{"compound": "MgNZr3", "space_group": "Pm-3m, No. 221", "method": "SCAN", "average DOS within approximately ±0.2 eV of the Fermi level [states/eV per atom]": 0.477}
{"compound": "germanium(II) selenide", "space_group": "Pm-3m, No. 221", "measured": "GeSe (Pnma): formation enthalpy -50.3 kJ/mol (298.15 K, fluorine combustion calorimetry)", "method": "PET-MAD-S 1.6 (machine-learned potential)", "E_f [eV/atom]": 0.3}
{"compound": "Mg2Hg2SSe3", "space_group": "R3m", "method": "HSE06", "calculated minimum direct band gap [eV]": 0.885}
{"compound": "FN5Y6", "space_group": "C2/m, No. 12", "system": "(001) in-plane biaxial strain of +2%", "method": "rMS-RPBEl", "average DOS within approximately ±0.4 eV of the Fermi level [states/eV per atom]": 0.211}
{"compound": "Zr5N4", "space_group": "R-3m", "system": "at 10 GPa", "method": "PBEsol", "calculated bandgap [eV]": 0.0}
{"compound": "La2Cu2O5", "space_group": "Pbam", "system": "-1.6% biaxial strain in the (100) plane", "measured": "unstrained La2Cu2O5 (Pbam): volume 12.53 Å³/atom (diffraction)", "method": "PBEsol", "volume [Å^3/atom]": 12}
{"compound": "TiSiO4", "space_group": "I-4m2", "method": "r²SCAN", "volume [Å^3/atom]": 10}
{"compound": "Ca3S4Sr", "space_group": "Cmmm, No. 65", "method": "PBEsol", "E_f [eV/atom]": -2.2}